DFT results

Formula	Space group	Case	Functional	Computed lowest direct band-gap energy E_dir [eV]	experiment
zinc-blende CuCl	F-43m	-	HSE06+D3(BJ)	2.340	band gap 3.4 eV (direct)
Mg2CdZn5O8	Cm	+1% biaxial strain in the (001) plane	LAK	1.526	-
cuprite (Cu2O)	-	ε_biax = +2.4% in the (111) plane, all other strains zero	HSEsol	1.899	unstrained Cu2O (cuprite, Pn-3m): band gap 2.2 eV
ordered MgBr1.5I0.5	P3m1	at p = 1 GPa	GW (G₀W₀@LDA)	4.741	-
ordered Ge1.5Si1.5N4	C2	ε_biax = +3% in the (001) plane, all other strains zero	PBEsol	2.416	-
GaS	-	freestanding sheet, in-plane uniaxial ε = -0.5%, ⊥ shortest lattice translation	r2SCAN	2.963	-
LiBS2	P3m1	[0001] axis strained by +2%, remaining dimensions unchanged	HSE06@PBE	2.395	-
WMoSTe3	P3m1	+1.2% shear strain between [11-20] and [0001]	PBE0	1.775	-
Ba2SnTiO6	Amm2	-	GW (G₀W₀@PBE)	4.178	-
PbO	-	freestanding sheet, in-plane uniaxial ε = +3%, ⊥ shortest lattice translation	HSE06@PBE	3.562	-
BeO	F-43m	-	r2SCAN	8.486	BeO (wurtzite, P63mc): band gap 10.6 eV
ordered Ga0.25Al0.75N	Pm	-	PBE	3.552	Ga0.25Al0.75N (alloy, wurtzite, P63mc): band gap 5.25 eV (film, 300 K, deep-UV photoluminescence)